vdW-DF-cx run on VSTe [No. 160], at 2 GPa finished: total magnetic moment per atom = 0.25 Bohr magnetons per atom
GGA-PBE run on AgAlTe₂ [No. 122], +1.6% biaxial strain in the (001) plane (remark: doubtful) finished: total (electronic + ionic) dielectric constant = 11.1
revTPSS run on Li₃Pb [No. 225] finished: average volume per atom = 18.6 Å³ per atom; vs observed: volume = 18.69 Å³/atom (diffraction)
MACE-MPA-0 (machine-learned potential) run on Cu₄Mn [No. 166], at 4.5 GPa finished: average volume per atom = 11.9 Å³ per atom
GGA-PBE run on trirutile-type MgTa₂O₆ (remark: doubtful: it includes the strain energy of another functional's geometry) finished: E_f = -2.93 eV atom⁻¹
GGA-PBE run on WC-type NbN [No. 187], on the lattice of WN finished: bulk elastic modulus = 388 GPa; vs observed: unstrained NbN (hexagonal epsilon-NbN, P63/mmc): bulk modulus = 373.3 GPa (ceramic, 300 K, ultrasonic interferometry)
GGA-PBE run on TaWGe₂Si₂ [No. 12] (remark: doubtful: it includes the strain energy of another functional's geometry) finished: E_f = -0.17 eV atom⁻¹
GGA-PBEsol run on LiBGeO₄ [No. 82], +2.4% biaxial strain in the (001) plane, other dimensions held (remark: doubtful) finished: hole effective mass (harmonic mean over directions) = 4.921 m_e
GGA-PBE run on Ba₂CaTi₃O₉ [No. 38] finished: longest O bond length in the first coordination shell = 1.990 Å
WC run on Sc₃C₂F [No. 164] finished: computed smallest valence-to-conduction band gap at the same k-point = 0.352 eV
GGA-PBE run on Ca₂PtZn [No. 38] finished: density of electronic states g(E) within roughly 0.2 eV on either side of the Fermi level = 0.567 states/eV per atom, average band velocity magnitude at E_F = 4.848 10⁵ m/s
DFT-LDA run on SnZnO2 [P4mm] finished: computed band gap = 1.43 eV
HSE06@PBE run on WHfSi₂O₈ [No. 44], +2% biaxial strain in the (001) plane, other dimensions held finished: computed smallest valence-to-conduction band gap at the same k-point = 1.444 eV
DFT-LDA run on MnFe₂Ga [No. 139] finished: density of electronic states g(E) within roughly 0.4 eV on either side of the Fermi level = 0.944 states/eV per atom, maximum local spin moment = 2.168 Bohr magnetons
r²SCAN run on delafossite CuInO₂ [No. 166], +1.5% biaxial strain in the (0001) plane finished: lowest zone-centre optic mode frequency (negative when imaginary) = 127.4 cm⁻¹
MACE-MPA-0 (machine-learned potential) run on P3-NaVS₂ finished: E_f = -1.01 eV atom⁻¹
GGA-PBE run on ordered InP₀.₅Sb₀.₅ [No. 115] finished: lowest zone-centre optic mode frequency (negative when imaginary) = 48.05 cm⁻¹
r²SCAN run on hexagonal WSi2 [P6422] (remark: doubtful: the gap is so narrow that the bands may be crossed or inverted) finished: computed smallest valence-to-conduction band gap at the same k-point = 0.827 eV
TPSS run on HfMoN₂F₂ [No. 115] finished: total magnetic moment per atom = 0.33 Bohr magnetons per atom
GGA-PBEsol run on Pt2GeSi2 [I4/mmm] finished: average volume per atom = 16.2 Å³ per atom
r²SCAN run on VSiC2 [P63mc] finished: density of electronic states g(E) within roughly 0.2 eV on either side of the Fermi level = 0.482 states/eV per atom
PW91 run on NbWTe4, sheet finished: work function = 4.93 eV
GGA-PBE run on Pb₂ZrSnO₆ [No. 123] finished: average volume per atom = 14.5 Å³ per atom
r²SCAN run on In₄Al₂PSb₅ [No. 156] finished: E_f = -0.21 eV atom⁻¹